Calculated properties

CrFe2Ga (F-43m)
functional: r2SCAN meta-GGA
volume: 12.6 Å³ per atom
measured: CrFe2Ga (Fm-3m): volume 12.35 Å³/atom (diffraction)

BaSr2Cu3As3 (barium strontium copper arsenide) (#155)
functional: PET-MAD-S 1.6 (machine-learned potential)
volume: 23.5 Å³ per atom

TiW2NbO8 (titanium tungsten niobium oxide), thin (010)-oriented layer, ca. 10 Å thick, in the ordered crystal's own setting
functional: r2SCAN meta-GGA
work function: 5.06 eV

intermetallic RuNi5 (#59)
functional: r2SCAN meta-GGA
volume: 11.2 Å³ per atom

TiMoN2 (titanium molybdenum nitride) (#164), point defect O_N, substituted fraction x = 1/18
functional: r2SCAN meta-GGA
lattice constant a: 2.860 Å
lattice constant c: 5.558 Å
mean distance from the doped site to its 6 nearest neighbours: 2.204 Å
change in volume per atom: 0.071 %

Zr3VS8 (zirconium vanadium sulfide) (#166), two-dimensional crystal, 1-layer slab
functional: rVV10
formation energy: -1.38 eV per atom

Sr5Bi3O (strontium bismuth oxide) (#69), neutral point defect V_Sr (site 3 of 3), 36-atom simulation cell, with respect to the elemental phases
functional: DFT (PBEsol)
formation energy: 3.00 eV

Hf3SSe3Te2 (#156), neutral point defect V_S, periodic cell with 36 atoms
functional: r2SCAN+D3(BJ)
mean outward shift of the defect site's first shell of neighbours: 0.045 Å
largest shift of a host atom: 0.045 Å

FeNi4, (100) film, about 7 Å thick ({211} on the underlying cubic axes), with Pt for the outermost Ni
functional: DFT (PBEsol)
density of states within about 0.2 eV of the Fermi level: 1.391 states/eV per atom
spin polarisation near the Fermi level: -54.87 %
largest spin moment on one atom: 2.749 μB

Ba3FeNb2O9 (barium iron niobium oxide) (#164)
functional: DFT (PBEsol)
net magnetic moment: 0.27 μB per atom

GeNO2 (#6), neutral point defect V_N (site 1 of 2), 32-atom simulation cell, with respect to the elemental phases
functional: r2SCAN+rVV10
formation energy: 4.76 eV

intermetallic TaRh (#129), neutral point defect V_Rh, rhodium-rich, 32 atoms/cell
functional: HSE06 hybrid DFT
remark: doubtful: it includes the strain energy of another functional's geometry
formation energy: 2.15 eV